Simulation summary

Formula & Space group & System & measured & Functional & Remark & Result \\
\hline
FeGaO$_3$ & P6$_3$/mmc & - & FeGaO3 (Pna21): ordered moment = 3.9 μB (for Fe, Fe1 site) & r²SCAN & not the ground state & largest on-site spin moment 4.130 Bohr magnetons \\
Fe$_2$Zn$_2$OTe$_3$ & C222 & - & - & PBEsol+DMFT & - & long-time d-shell moment in the paramagnet (maximum over sites) 2.423 Bohr magnetons; instantaneous d-shell moment (maximum over sites) 2.643 Bohr magnetons \\
ZrMoIr$_6$ & P4/mmm & - & - & HSE06 & doubtful: it includes the strain energy of another functional's geometry & enthalpy of formation -0.65 eV/atom \\
Ge3C & P3m1 & - & - & PBEsol & - & B$_0$ 93 GPa \\
Ti$_4$SiC$_2$Sb & P$\bar{6}$m2 & - & - & r²SCAN & - & average DOS within approximately ±0.2 eV of the Fermi level 0.492 states/eV per atom \\
Be$_2$Zn$_2$S$_3$Se & Pm & - & - & AM05 & - & computed E$_g$ (direct) 2.620 eV \\
Ti$_2$YS & R3m & lattice parameters set to Ti$_2$InS values & - & r²SCAN & without LO-TO splitting & ω$_{max}$(Γ) 461 1/cm \\
In$_5$N$_2$P$_2$As & R3m & ε$_{biax}$ = +1.6% in the (0001) plane & - & r²SCAN & - & average DOS within approximately ±0.2 eV of the Fermi level 0.071 states/eV per atom; strain energy per atom 4.993 meV atom⁻¹; mean biaxial stress (tension positive) 2.220 GPa \\
Ti$_6$TeSe$_3$ & Amm2 & - & - & r2SCAN+D3(BJ) & - & crystal density 5.623 g/cc; average nearest-neighbor distance ⟨d$_{NN}$⟩ 2.611 Å; unit-cell edge length a 4.780 Å; length of lattice vector b 4.779 Å; c lattice constant 16.85 Å; average distance from Te to its 5 nearest neighbors 2.782 Å \\
Cu$_2$HgO$_4$ & I4$_1$/amd & - & - & PBEsol & - & Debye temperature derived from elastic moduli 210.7 K \\
LiCuAl2Te4 & I-4 & - & - & DD-RSH-CAM & - & computed E$_g$ (direct) 2.862 eV \\
BaSiTeO$_6$ & P$\bar{6}$c2 & - & - & HSE06 & doubtful: it includes the strain energy of another functional's geometry & enthalpy of formation -2.22 eV/atom \\
Ru$_2$AlSi & Fm$\bar{3}$m & - & - & PBEsol & - & enthalpy of formation -0.74 eV/atom \\
Pb3Sn3S2Se4 & P-3m1 & +1.5% uniaxial strain along [1-100] & - & SG4 & - & volume per atom 26.3 Å³/atom \\
Sc$_3$In$_2$GaN$_6$ & Amm2 & - & - & DD-r2SCANH+SOC & - & computed E$_g$ (direct) 2.147 eV \\
Zn4SeTe3 & P-4m2 & - & - & PET-MAD-S 1.6 (machine-learned potential) & - & volume per atom 27.0 Å³/atom \\
Ta2W3CN4 & P-6m2 & - & - & LDA & - & average DOS within approximately ±0.2 eV of the Fermi level 0.418 states/eV per atom \\
MgZn$_5$Te$_6$ & P3m1 & - & - & PBEsol & - & volume per atom 28.8 Å³/atom \\
SrCaAuBi & F-43m & - & - & HISS+SOC & - & computed E$_g$ (direct) 0.305 eV \\
YPt$_2$Cu & P4/mmm & lattice parameters set to YPt$_2$Pd values & - & r²SCAN & without LO-TO splitting & ω$_{max}$(Γ) 198 1/cm \\
Ce$_2$TeH$_4$ & R$\bar{3}$m & - & - & HSE06 & - & largest on-site spin moment 0.925 Bohr magnetons \\
InGa$_2$Al$_3$Sb$_6$ & P3m1 & - & - & LDA & - & volume per atom 29.0 Å³/atom \\
AgAlO$_2$ & I$\bar{4}$2d & - & AgAlO2 (P63/mmc): volume = 11.09 Å³/atom (diffraction) & PBEsol & - & volume per atom 12.5 Å³/atom \\
KAg$_2$PTe$_4$ & I$\bar{4}$2m & - & - & PBEsol & - & volume per atom 31.3 Å³/atom \\